1. Mg3Mn3Se2Te4 [P3m1]: PBEsol length of lattice vector a 4.376 angstrom, c 21.31 angstrom, volumetric mass density 4.256 g/cm3, average nearest-neighbor distance 2.631 angstrom
2. Sn2ZrSe4Te2 [P-3m1]: r2SCAN+D3(BJ) calculated band gap 0.0 eV
3. Fr3RbBrCl3 [Amm2], in the unit cell of Fr3KBrCl3: DD-r2SCANH calculated band gap 7.2 eV
4. Pt5NiSi6 [C2/m]: r2SCAN density of states within about 0.4 eV of the Fermi energy 0.331 states/eV per atom
5. ScGe2BiTe5 [P3m1]: HSE06 (remark: doubtful: it includes the strain energy of another functional's geometry) ΔEf -0.5 eV atom⁻¹
6. Pt5Zn3 [Pbam], in the unit cell of Pt5Al3: r2SCAN+SOC density of states within about 0.4 eV of the Fermi energy 0.508 states/eV per atom
7. HgIn2O4 [Fd-3m]: MACE-MPA-0 (machine-learned potential) Voigt–Reuss–Hill shear modulus 30.92 GPa, Hill-averaged Young's modulus 84.74 GPa, elastic stiffness constant C11 129.2 GPa, elastic stiffness constant C12 98.53 GPa, elastic stiffness constant C44 49.28 GPa, Poisson's ratio (Hill) 0.370
8. Cd2Be4Se3Te3 [P3m1]: LDA (remark: doubtful: it includes the strain energy of another functional's geometry) ΔEf -0.4 eV atom⁻¹
9. BaSbS2F [P21/c]: r2SCAN+D3(BJ) volumetric mass density 4.468 g/cm3, average nearest-neighbor distance 2.504 angstrom, length of lattice vector a 13.66 angstrom, length of lattice vector b 6.183 angstrom, c 6.040 angstrom, angle between the a and c axes of the conventional cell 94.14 °
10. Sc6AlGaN8 [C2]: r2SCAN effective mass of electrons 0.34 m_e
11. ZnPbGe4N2 [P-6m2]: r2SCAN-L density of states within about 0.2 eV of the Fermi energy 0.379 states/eV per atom
12. MgAu2Ga [Fm-3m], (001) plane strained biaxially by +2.4%: mBEEF volume 16 Å^3/atom [measured: unstrained MgAu2Ga (P63/mmc): volume = 17.91 Å³/atom (297 K, diffraction)]
13. LaAu2Si2 [P4/nmm], on the lattice of UAu2Si2: HISS calculated band gap 0.0 eV
14. PbLa2Se3 [P-3m1]: BLYP ΔEf -1.5 eV atom⁻¹
15. Pd2CuIn [P4/mmm], (110) plane strained biaxially by -2%: r2SCAN length of lattice vector a 4.066 angstrom, c 3.621 angstrom, volumetric mass density 10.86 g/cm3, average nearest-neighbor distance 2.723 angstrom, minimum distance from Pd to its nearest neighbors 2.723 angstrom, longest Pd–neighbour distance in the first coordination sphere 2.935 angstrom
16. C12Cl8N4S2 [C2/m]: r2SCAN+D3(BJ) ΔEf 0.2 eV atom⁻¹
17. chalcopyrite ZnSiAs2 [I-42d], +1.2% uniaxial strain along [001]: HSE06 length of lattice vector a 5.602 angstrom, c 11.05 angstrom, volumetric mass density 4.658 g/cm3, average nearest-neighbor distance 2.391 angstrom, minimum distance from Zn to its nearest neighbors 2.466 angstrom, longest Zn–neighbour distance in the first coordination sphere 2.466 angstrom [measured: unstrained ZnSiAs2 (I-42d): density = 4.69 g/cm³ (298 K, pycnometry); unstrained ZnSiAs2 (chalcopyrite, I-42d): a = 5.61, c = 10.88 Å (298 K)]
18. Li2PbI4 [Imma]: HSE06 calculated minimum direct band gap 1.793 eV, mh* (harmonic average over directions) 0.151 m_e
19. Ti3Pt3Ge2Si [Imm2]: r2SCAN (remark: doubtful) effective mass of electrons 0.56 m_e
20. Fe7Co5PtNi [P4mm]: EAM (force field) (remark: doubtful: it relaxed to a cell whose proportions differ from the given one's by over 8%) lowest Γ-point phonon frequency excluding acoustic modes (imaginary reported as negative) 56.31 cm^-1
21. SnPtS4 [P-4m2], ε_[001] = +2%, uniaxial: HSE06 mean strain normal to the load axis -0.538 %
22. Co4Al3Ge [Pmmm], ε_[001] = -2%, uniaxial: PBEsol density of states within about 0.2 eV of the Fermi energy 0.595 states/eV per atom, highest spin magnetic moment among all atomic sites 0.000 μB, total energy per atom referenced to zero strain 2.294 meV per atom, σ_uniaxial (tensile > 0) -0.519 GPa
23. ZrS3 [P21/m], +6.75% [001]/[010] shear strain: r2SCAN+D3(BJ) effective mass of electrons 0.75 m_e
24. SnHg3Se4 [I-42m], ε_[100] = -1%, uniaxial: HSE06 calculated band gap 0.7 eV
25. V2Al [I4/mcm]: PET-OMat-S (machine-learned potential) energy relative to the I4/mmm phase 260.4 meV per atom
26. Föppl-structure LiO, ε_[1-100] = +0.75%, uniaxial: HSE06 length of lattice vector a 3.135 angstrom, c 7.609 angstrom, volumetric mass density 2.365 g/cm3, average nearest-neighbor distance 1.774 angstrom, minimum distance from Li to its nearest neighbors 1.954 angstrom, longest Li–neighbour distance in the first coordination sphere 2.156 angstrom [measured: unstrained LiO (hexagonal, P63/mmc): density = 2.31 g/cm³ (298 K); unstrained LiO (P63/mmc): a = 3.183, c = 7.726 Å (diffraction)]
27. V5RuSi2 [P-4m2]: PET-OMat-S (machine-learned potential) compression modulus 202 GPa
28. Cu3CS4 [I-42m]: PET-MAD-S 1.6 (machine-learned potential) volume 15 Å^3/atom
29. Cs2Mg2KTlTe4 [Cm]: revPBE0 calculated band gap 3.1 eV
30. Ti2Mn2VFeAl2 [P-4m2]: PET-OMat-S (machine-learned potential) compression modulus 125 GPa
31. CrPtF6 [P-1], spins ferromagnetic: HSE06 calculated band gap 3.0 eV
32. V6WMo [P4/mmm]: SevenNet-l3i5 (machine-learned potential) (remark: without LO-TO splitting) ω_max(Γ) 242 cm^-1